PET-MAD-S 1.6 (machine-learned potential) run on ZrTi3Nb2N6 in P4/mmm, uniaxial strain ∥ [100]: +4.5% finished: volume = 11 Å³/atom
GFN1-xTB (tight binding) run on RePt9 in P-6m2, at 12 GPa (remark: doubtful: it relaxed to a cell whose proportions differ from the given one's by over 8%) finished: volume = 16 Å³/atom
PET-MAD-S 1.6 (machine-learned potential) run on Sc2Al3BN6 in Cm finished: volume = 11 Å³/atom
PET-OMat-S (machine-learned potential) run on ordered Cs0.5K0.5 in Pm-3m, (001) in-plane biaxial strain of -3% finished: volume = 94 Å³/atom
PET-OMat-S (machine-learned potential) run on TaVS5 in I4mm finished: volume = 32 Å³/atom
PBE run on ZnTe in F-43m, -3% biaxial strain in the (110) plane finished: volume = 28 Å³/atom; vs experiment: unstrained ZnTe (F-43m): volume 28.22 Å³/atom (diffraction)
MACE-MPA-0 (machine-learned potential) run on Sr2TiSnO6 in P4/mmm finished: volume = 13 Å³/atom
PET-OMat-S (machine-learned potential) run on In4GaSb5 in R3m finished: volume = 35 Å³/atom
MACE-MPA-0+D3(BJ) (machine-learned potential) run on Zr3Si3N8 in Pm finished: volume = 14 Å³/atom
PET-OMat-S (machine-learned potential) run on Fe2CoPd in P4/mmm, -4.5% biaxial strain in the (001) plane finished: volume = 12 Å³/atom
PET-OMat-S (machine-learned potential) run on Hg2AuBi in F-43m, pressure: 3 GPa finished: volume = 23 Å³/atom
r2SCAN run on NiSi2 in Fm-3m finished: volume = 13 Å³/atom; vs experiment: volume 13.17 Å³/atom (diffraction)
PET-OMat-S (machine-learned potential) run on ZrMoWTiO8 in Pm (remark: doubtful: it relaxed to a cell whose proportions differ from the given one's by over 8%) finished: volume = 12 Å³/atom
PBE run on Ba2BiTaS6 in Fm-3m finished: volume = 27 Å³/atom
MACE-MPA-0 (machine-learned potential) run on TaTi2CN2 in P3m1 finished: volume = 11 Å³/atom
MEAM (force field) run on CoCu in P-6m2, (10-10) in-plane biaxial strain of +2.25% finished: volume = 12 Å³/atom